{"formula": "BiBrMo", "sg": "No. 187", "xc": "PBE+D3(BJ)", "ΔE_f [eV per atom]": 0.15}
{"formula": "Ta2ZnSn", "sg": "Pmmm", "case": "+0.8% biaxial strain in the (001) plane", "xc": "PBE", "a [Å]": 2.939, "b [Å]": 4.360, "cell length c [Å]": 5.741, "calculated density [g/cm3]": 12.32, "average nearest-neighbor distance [Å]": 2.824, "minimum first-shell coordination distance d_min of Ta [Å]": 2.777}
{"formula": "B2FeNi", "sg": "No. 26", "xc": "LDA", "remark": "doubtful", "DOS near E_F (about ±0.2 eV) [states/eV per atom]": 0.210}
{"formula": "FeRu", "sg": "No. 221", "xc": "MACE-MPA-0 (machine-learned potential)", "cell volume per atom [A^3/atom]": 13.0}
{"formula": "ordered Hf0.75Zr0.25O2", "sg": "No. 65", "xc": "PBE", "cell volume per atom [A^3/atom]": 11.0}
{"formula": "ordered AlP0.25As0.75", "sg": "No. 156", "xc": "GFN1-xTB (tight binding)", "arithmetic mean of the Voigt and Reuss shear moduli [GPa]": 30.08, "aggregate Young's modulus Y (VRH) [GPa]": 78.64, "c11 [GPa]": 111.7, "c12 [GPa]": 53.05, "c13 [GPa]": 36.49, "c33 [GPa]": 136.5}
{"formula": "β-silicon nitride", "case": "(10-10) biaxial strain, ε = +2%", "xc": "GFN1-xTB (tight binding)", "remark": "doubtful", "CBM effective mass [m_0]": 1.37, "experimental value": "Si3N4 (amorphous): electron mass = 0.5 m_e (film, approximate value)"}
{"formula": "Ni3Pd2PtSi3", "sg": "No. 38", "case": "(010) biaxial strain, ε = -1.6%", "xc": "PBE", "cell volume per atom [A^3/atom]": 12.7}
{"formula": "Hg5PbSeTe5", "sg": "No. 156", "xc": "LDA", "remark": "doubtful: so small a gap may close between the k-points", "calculated E_g [eV]": 0.02}
{"formula": "4H-zinc sulfide", "sg": "No. 186", "case": "(0001) biaxial strain, ε = -1.5%", "xc": "HSE06@PBE", "calculated direct gap E_g,dir [eV]": 3.234, "experimental value": "unstrained ZnS (4H, P63mc): band gap = 3.85 eV"}
{"formula": "NaLuS2", "sg": "R-3m", "case": "+3% uniaxial strain along [1-100]", "xc": "PBEsol", "total energy per atom referenced to zero strain [meV/atom]": 5.810, "uniaxial stress (tension positive) [GPa]": 3.007}
{"formula": "HfO2S3SeZr", "case": "free-standing 2D crystal, biaxial in-plane strain ε = -1%", "xc": "GLLB-SC", "CBM effective mass [m_0]": 0.88}
{"formula": "AlN3Sc2", "sg": "No. 164", "xc": "rSCAN", "calculated E_g [eV]": 0.80}
{"formula": "L21 Cu2InLu", "xc": "RPBE", "cell volume per atom [A^3/atom]": 18.3, "experimental value": "volume = 17.24 Å³/atom (diffraction)"}
{"formula": "C4NbTa2V", "sg": "No. 25", "case": "[100] axis strained uniaxially by -1.5%", "xc": "LDA", "remark": "doubtful: the average over energy may be far from the value at the Fermi level itself, and can even change the other way", "DOS near E_F (about ±0.2 eV) [states/eV per atom]": 0.391}
{"formula": "PdNiGeSi", "sg": "Pmn21", "case": "+3% biaxial strain in the (001) plane", "xc": "PET-OMAD-S (machine-learned potential)", "cell volume per atom [A^3/atom]": 14.2}